When γ-CuI [F-43m] is calculated with MACE-MPA-0 (machine-learned potential), the longitudinal speed of sound in a polycrystal is 3.175 km/s, the transverse speed of sound in a polycrystal is 1.566 km/s and the elastic Debye temperature is 172.1 K. When it is measured, the longitudinal speed of sound is 2.797 km/s (zincblende, single crystal, 300 K, Hill average of single-crystal constants, ultrasonic pulse) and the Debye temperature is 181 K (zincblende).
We ran DFT (LDA) on rock-salt LaTe [Fm-3m] and found that its volume is 32 Å³ per atom. As measured, it has a volume of 33.22 Å³/atom (diffraction).
We ran GLLB-SC on BaCaTi2O6 [P4/mmm, tetragonal] (under 8 GPa) (remark: doubtful) and found that its hole mass (harmonic mean over directions) is 1.379 m_e.
When ScAlIn2O6 [R3] is calculated with PW91, the calculated smallest direct gap is 2.647 eV.